Simulation summary

* CsCl-type BrCs: PET-OMAD-S (machine-learned potential) cell volume per atom 38.1 Å³/atom
* AuCu2 in P-3m1, #164, -2% uniaxial strain along [0001]: DFT (LDA) cell volume per atom 13.2 Å³/atom
* CCoO3 in R-3c, #167: SevenNet-l3i5 (machine-learned potential) cell volume per atom 9.7 Å³/atom; vs observed: volume 9.39 Å³/atom (diffraction)
* ClLaTe in P4/nmm, #129: DFT-PBEsol cell volume per atom 27.4 Å³/atom
* CaNSe3 in R-3, #148: PBE+D3(BJ) cell volume per atom 22.0 Å³/atom
* HfO4Sn in Cmmm, #65, +1.2% uniaxial strain along [001]: PET-MAD-S 1.6+D3(BJ) (machine-learned potential) cell volume per atom 12.3 Å³/atom
* ReSTe in R3m, -1% biaxial strain in the (0001) plane: r2SCAN+D3(BJ) cell volume per atom 20.4 Å³/atom; vs observed: unstrained ReSTe (F-43m): volume 21.19 Å³/atom (diffraction)
* InTe3Tl in R3m, #160: PBE+D3(BJ) cell volume per atom 30.2 Å³/atom
* AlCd2 in I4/mmm, #139: MACE-MPA-0 (machine-learned potential) cell volume per atom 21.6 Å³/atom
* FeIrPd2 in Fm-3m, #225: MACE-MPA-0 (machine-learned potential) cell volume per atom 15.0 Å³/atom
* LaO4Ta in P-4m2, #115: DFT-PBEsol cell volume per atom 12.3 Å³/atom; vs observed: LaO4Ta (Cmc21): volume 13.72 Å³/atom (diffraction)
* ordered CdS0.8Te0.2 in I4/m, #87: DFT-PBEsol cell volume per atom 21.1 Å³/atom
* trigonal Se: r2SCAN+D4 (remark: doubtful: it relaxed to a cell whose proportions differ from the given one's by over 8%) cell volume per atom 27.3 Å³/atom; vs observed: volume 27.26 Å³/atom (diffraction)
* AlF6K2Na in Fm-3m, #225, +3% biaxial strain in the (110) plane: DFT-PBEsol cell volume per atom 13.9 Å³/atom; vs observed: unstrained AlF6K2Na (Fm-3m): volume 13.36 Å³/atom (diffraction)
* HfN in P63/mmc, #194: LAK cell volume per atom 12.2 Å³/atom; vs observed: HfN (Fm-3m): volume 11.53 Å³/atom (diffraction)
* TiMoAl6 in P4/mmm: DFT-PBEsol cell volume per atom 15.1 Å³/atom